formula & space group & case & experimental value & theory & remark & result \\
\hline
Mg$_4$TeS$_3$ & No. 8 & - & - & GGA-PBEsol & - & effective mass of electrons 0.25 m_0 \\
Ti$_2$In & No. 63 & -2.25% (001) biaxial strain & - & GGA-PBEsol & - & frequency of the lowest Γ-point optical mode (negative values denote imaginary frequencies) 24.61 cm^-1 \\
Al$_5$N$_2$As$_3$ & No. 160 & using the Al$_5$N$_2$P$_3$ cell parameters & - & GAM & - & electronic DOS in a window of about ±0.2 eV centered on the Fermi energy 0.071 states/eV per atom \\
HfAl$_2$Si & No. 139 & - & - & r²SCAN & - & E$_{form}$ -0.41 eV atom⁻¹ \\
LaZnPO & R-3m & -3% uniaxial strain along [11-20] & - & r²SCAN & - & frequency of the lowest Γ-point optical mode (negative values denote imaginary frequencies) 73.32 cm^-1 \\
BaLa$_2$Ru & No. 160 & - & - & MACE-MPA-0 (machine-learned potential) & without LO-TO splitting & highest phonon wavenumber at q = 0 (without LO–TO splitting) 124 cm^-1 \\
GaAl$_2$P$_3$ & No. 156 & at 4 GPa & - & MS0 & - & V/N 19.7 Å^3/atom \\
TiRh4Pt & F-43m & - & - & SCAN+rVV10 & - & E$_{form}$ -0.11 eV atom⁻¹ \\
alpha-Al$_4$SiC$_4$ & - & +3% strain along the [1$\bar{1}$00] axis, no transverse cell relaxation & unstrained Al4SiC4 (hexagonal wurtzite-type Al4SiC4, P63mc): smallest direct gap 3.2 eV (phase modulated spectroscopic ellipsometry) & rMGGAC & - & calculated lowest direct bandgap 2.253 eV \\
TiSn & P63/mmc & - & - & PET-OMat-S (machine-learned potential) & - & V/N 22.2 Å^3/atom \\
ScAgS$_2$ & No. 156 & - & - & HSE & - & E$_{form}$ -1.41 eV atom⁻¹ \\
MnPt$_5$ & No. 65 & - & - & HSE & - & electronic DOS in a window of about ±0.2 eV centered on the Fermi energy 0.453 states/eV per atom; DOS spin polarization near E$_F$ 10.84 %; maximum site-projected spin moment 4.353 μB \\
In$_2$SnGeS$_4$ & No. 10 & - & - & HSE & - & frequency of the lowest Γ-point optical mode (negative values denote imaginary frequencies) -43.69 cm^-1 \\
HfZr$_3$C$_4$ & No. 65 & - & - & GGA-PBEsol & - & electron-phonon resistivity at 300 K 16.1 μΩ·cm \\
Ti$_6$Ga$_2$O & No. 225 & - & - & GGA-PBEsol & - & E$_{form}$ -0.95 eV atom⁻¹ \\
Ga$_7$P$_5$Sb$_2$ & No. 160 & - & - & PET-MAD-S 1.6 (machine-learned potential) & - & bulk modulus 68 GPa \\
AlInBAs3 & No. 156 & - & - & GGA-PBEsol & - & electronic DOS in a window of about ±0.2 eV centered on the Fermi energy 0.055 states/eV per atom; modulus of rigidity (Hill average) 36.25 GPa; modulus of elasticity (Hill average) 93.34 GPa; c$_{11}$ 112.3 GPa; c$_{12}$ 46.30 GPa; c$_{13}$ 43.13 GPa \\
Rh$_2$Cu$_3$ & No. 139 & - & - & r²SCAN & - & V/N 12.6 Å^3/atom \\
AgRhS$_2$ & No. 166 & - & - & HISS & - & frequency of the lowest Γ-point optical mode (negative values denote imaginary frequencies) 68.22 cm^-1 \\
Hf$_3$TiPd$_2$ & No. 99 & - & - & HSE12s & - & V/N 18.7 Å^3/atom \\
Y$_2$Co$_2$Cu & No. 71 & - & - & HSE & doubtful: the cell isn't fully relaxed & E$_{form}$ -0.09 eV atom⁻¹ \\
ceria (CeO$_2$) & - & +1% (111) biaxial strain & unstrained CeO2 (fluorite, Fm-3m): highest zone-centre phonon 465 cm⁻¹ & HSE & without LO-TO splitting & highest phonon wavenumber at q = 0 (without LO–TO splitting) 446 cm^-1 \\
Ca$_2$RhNiZn & No. 44 & at 9 GPa & - & HISS & - & electronic DOS in a window of about ±0.2 eV centered on the Fermi energy 0.279 states/eV per atom \\
AuMn2Zn & I-4m2 & - & - & MACE-MPA-0 (machine-learned potential) & not the ground state & V/N 14.9 Å^3/atom \\